DFT results

hybrid DFT (HSE06) run on La₂Rh₃Al [#166] finished: atomic volume = 19 Å3/atom
DFT (r2SCAN) run on Mg₅Zr₃ [#139], ε_biax = -3% in the (001) plane finished: atomic volume = 22 Å3/atom
rVV10 run on C₆H₈N₈O₈ [#12], at a pressure of 3 GPa finished: atomic volume = 9 Å3/atom; vs experiment: C6H8N8O8 (C2/m) at ambient pressure: volume 9.69 Å³/atom (294 K, diffraction)
PET-OMAD-S (machine-learned potential) run on MgZrPt₄Ga₂ [#38] finished: atomic volume = 16 Å3/atom